Calculated properties

1. orthorhombic IrV: DFT (r2SCAN) volume 13.6 Å³ per atom; vs experiment: volume 13.67 Å³/atom (diffraction)